Computed values

zirconium titanium oxide (ZrTiO4) (space group C2/m, #12); MACE-MPA-0+D3(BJ) (machine-learned potential); formation energy -3.33 eV per atom; vs measured: ZrTiO4 (alloy, Pbcn): formation enthalpy -2024 kJ/mol (298.15 K, oxide-melt solution calorimetry)
In2Al8P5Sb4As (space group Cm, #8); DFT (r2SCAN); hole mass (harmonic mean over directions) 0.299 m_e; energy of mixing from In2Al8P5Sb5 and In2Al8P5As5 in the Cm structure 7.325 meV/atom
TiSiGe (space group P2/c, #13), neutral Ti on the Si site, cell size N_atoms = 24; DFT-PBEsol; mean outward shift of the defect site's first shell of neighbours 0.029 Å; largest shift of a host atom 0.141 Å
SnPb2CGe2 (space group I-4m2, #119), (100) slab, slab thickness = 6.2 Å; rev-vdW-DF2; work function 3.97 eV
tungsten molybdenum silicide (WMoSi4) (space group Cmmm, #65); PET-OMAD-S (machine-learned potential) (remark: without LO-TO splitting); highest zone-center phonon 420 cm⁻¹
TaWMoN3 (space group P3m1), neutral Mo vacancy, 24-atom cell, from the pure elements; DFT-PBEsol; formation energy -0.62 eV
cobalt boride (CoB) (space group Pnma, #62), (001) slab, slab thickness = 7.8 Å; DFT-PBEsol; work function 5.19 eV
trigonal Ti2C (space group R-3m, #166), (11-20) slab, slab thickness = 4.6 Å; DFT (LDA); density of states within about 0.2 eV of the Fermi level 1.001 states/eV per atom
hexagonal GdH3O3, (0001) slab, slab thickness = 5.4 Å; DFT-PBE; magnetic moment 1.00 μB per atom
Au2HgSiTe4 (space group I-42m); DFT (LDA) (remark: doubtful); elastic constant C44 26.87 GPa; Poisson's ratio (Hill average) 0.372; longitudinal speed of sound in a polycrystal 3.223 km/s; transverse speed of sound in a polycrystal 1.454 km/s; elastic Debye temperature 158.3 K
palladium telluride (PdTe2) (space group P-3m1, #164), (11-20) slab, slab thickness = 4.0 Å; DFT-PBE; density of states within about 0.2 eV of the Fermi level 0.551 states/eV per atom
strontium calcium silicide (SrCaSi) (space group Pnma, #62), (001) slab, slab thickness = 4.5 Å; DFT-PBEsol; ionization energy 2.11 eV
FeB-type HfSi (space group Pnma), (100) surface, 10.3 Å film; DFT (LDA); work function 2.68 eV
Na-Bi compound NaBi (space group P4/mmm, #123), (101) slab, slab thickness = 11.3 Å; SevenNet-l3i5 (machine-learned potential); surface energy 0.21 J/m²
alpha-As2Se3, atomically thin sheet, 1L; PBE+D3(BJ); cleavage energy 0.43 J/m²
LaYRu6B4 (space group P6/mmm); DFT-PBEsol (remark: doubtful: it includes the strain energy of another functional's geometry); energy of mixing from LaRu3B2 and YRu3B2 in the P6/mmm structure 8.717 meV/atom